Formula & Space group & Case & Method & Theoretical bandgap energy [eV] & experiment \\
\hline
CuLaS2 & P3m1 & +1.5% shear strain between [0001] and [1-100] & HISS & 3.1 & - \\
Ba2LaTaO6 & R-3 & - & DFT-PBEsol & 3.7 & - \\
CdHg3ZnTe5 & R3m & - & SCAN & 0.0 & - \\
Al2CuSe3I & Cm & at 2 GPa & DFT-HSE06 & 2.5 & - \\
As4Se3 & R-3m & +1.5% uniaxial strain along [1-100], other dimensions held & rev-vdW-DF2 & 0.0 & - \\
Zn2HgBeS4 & R3m & -0.75% uniaxial strain along [1-100] & DFT-HSE06 & 2.0 & - \\
Pd3PtTe4 & C2/m & - & DFT-r2SCAN & 0.0 & - \\
TiVS2Se2 & P-3m1 & - & r²SCAN+D3(BJ) & 0.0 & - \\
AgVZr & P4/nmm & at 2.5 GPa & r²SCAN-L & 0.0 & - \\
SrTeSO6 & R3 & - & DFT-PBEsol & 3.0 & - \\
Cd5S2Se2Te & R3m & - & DFT-PBEsol & 0.0 & - \\
In2AuNi & R3m & - & AM05 & 0.0 & - \\
TiV2Ir & F-43m & - & DFT-PBEsol & 0.0 & - \\
B2Al2NP3 & C2 & - & mBJ & 1.0 & - \\
PtTeF2 & P21/m & - & DFT-HSE06 & 1.9 & - \\
ordered Mg0.25Cd0.5Hg0.25Se & I-42m & +1.2% biaxial strain in the (001) plane & DFT-PBEsol & 0.5 & - \\
HgMn3Te4 & P1 & -3% uniaxial strain along [010] & PBEsol+DMFT & 0.9 & - \\
ZrSSe & C2/m & - & r²SCAN+rVV10 & 0.7 & ZrSSe (P-3m1): band gap = 1.46 eV (single crystal, n-type, approximate) \\
Ni4W & I4/m & - & WC & 0.0 & - \\
MgPb3Se2Te2 & R3m & - & DFT-HSE06 & 0.9 & - \\
Cd2YSbO6 & R3 & on the lattice of YCd2BiO6 & DFT-HSE06 & 3.2 & - \\
ordered SrZn0.5Cd1.5GaSi & C2 & - & DFT-HSE06 & 0.0 & - \\
Mg4ZnO5 & R-3m & at 12 GPa & DD-PBE0 & 7.0 & - \\
ordered LiIn0.5Ga0.5Te2 & I-4 & at 8 GPa & rMGGAC & 2.6 & - \\
AlIn2YN4 & Cmmm & - & DFT-HSE06 & 1.4 & - \\
MgK2GeTe4 & I-42m & - & DFT-PBEsol & 0.5 & - \\
ordered Mg0.25Zn0.75O & I-42m & +1% uniaxial strain along [100] & DFT-HSE06 & 3.0 & Mg0.25Zn0.75O (alloy, P63mc): band gap = 3.83 eV (film, optical absorption) \\
SiO2 & R32 & at 5 GPa & DFT-HSE06 & 7.5 & SiO2 (phase not stated) at ambient pressure: band gap = 9.0 eV (300 K) \\
Cd3Ca2Se4Te & Cm & +2.25% uniaxial strain along [100] & DFT-HSE06 & 1.3 & - \\
TaNaN2 & R-3m & at 7.5 GPa & SCAN & 1.5 & - \\
BaIn4Ge2Si & P4/mmm & - & HSE03 & 0.0 & - \\
Hf3SeS5 & R3 & - & evGW0@r²SCAN & 2.1 & Hf3SeS5 (alloy, P-3m1): band gap = 1.73 eV (300 K, optical absorption edge) \\